crystal	space group	system	theory	remark	result	experimental value
trigonal Si2CGe	P3m1, trigonal	N_C center, on 1 of 9 sublattice sites	DFT (PBEsol)	-	length of lattice vector a 3.438 Å; c-axis lattice parameter 5.894 Å; average bond length at the dopant site (4 nearest neighbors) 2.042 Å; volume change per atom 0.490 %	-
monoclinic ZrSnS4	P2/m, monoclinic	sheet, 1 layer thick	HSE06 hybrid DFT	-	IP 7.23 eV	-
hexagonal ordered Zr0.25Ti0.75	P6_3/mmc, hexagonal	(0001) face, 9.4 Å thin film	DFT (PBEsol)	-	work function Φ 4.41 eV	-
tetragonal MgCu2ZrC2	P4/mmm, tetragonal	N_C center, dopant: N, 25%	DFT (PBE)	-	density of states within about 0.4 eV of the Fermi energy 0.419 states/eV per atom	-
hexagonal ordered W0.25Mo0.75Co	P-6m2, hexagonal	Pt_Co center (next to 6 Co, 3 Mo and 3 W), dopant: Pt, 6.25%	DFT (PBEsol)	doubtful	density of states within about 0.4 eV of the Fermi energy 1.118 states/eV per atom; total magnetic moment per cell 7.344 μ_B; highest spin magnetic moment among all atomic sites 0.651 μ_B	-
Mg2CdZnO4	P4mm	-	HSE06@PBE	-	calculated E_g (direct) 3.192 eV	-
Hf2ZrSeS5	-	sheet	HSE06@PBE	-	EA 4.75 eV	-
tetragonal RhCoAl2	P4/mmm, tetragonal	(1 1 0) face, 8.3 Å thin film	SevenNet-l3i5 (machine-learned potential)	-	surface energy σ 1.71 J m-2	-
cubic Si3N4	-	-	DFT (PBE)	-	length of lattice vector a 7.790 Å; theoretical density 3.942 g/cm^3; average nearest-neighbour interatomic distance 1.817 Å; average distance from Si to its 4 nearest neighbors 1.857 Å	a = 7.738 Å (cubic spinel (gamma), powder, quoted from earlier experiment), density 3.93 g/cm³ (cubic spinel, approximate, high-pressure phase metastable at ambient pressure)
hexagonal ReRu3	P6_3/mmc, hexagonal	(0001) face, 6.5 Å thin film	r2SCAN meta-GGA	-	calculated electronic band gap 0.00 eV	-
monoclinic ordered PtGe0.25Si0.75	Pm, monoclinic	-	LAK	-	density of states within about 0.4 eV of the Fermi energy 0.223 states/eV per atom	-
tetragonal Ti2CN	I4_1/amd, tetragonal	As_N center, on 1 of 8 sublattice sites	LAK	-	density of states within about 0.4 eV of the Fermi energy 0.298 states/eV per atom	-
orthorhombic SnSi2Ge3	Imm2, orthorhombic	(0 1 0) face, 18.2-Å-thick slab passivated with hydrogen	DFT (PBEsol)	-	IP 4.14 eV	-
orthorhombic In2GaP3	Imm2, orthorhombic	(0 1 0) face, 18.2 Å thin film	WC	-	IP 5.01 eV	-
orthorhombic Ru2CoAl3	Cmmm, orthorhombic	Vac_Al (q = 0) center (14-fold site), calculated in a cell of 24 atoms	r²SCAN+rVV10	doubtful	density of states within about 0.4 eV of the Fermi energy 0.777 states/eV per atom	-
monoclinic NiPt3GeSi3	Pm, monoclinic	-	SevenNet-0 (machine-learned potential)	-	bulk modulus B 158 GPa	-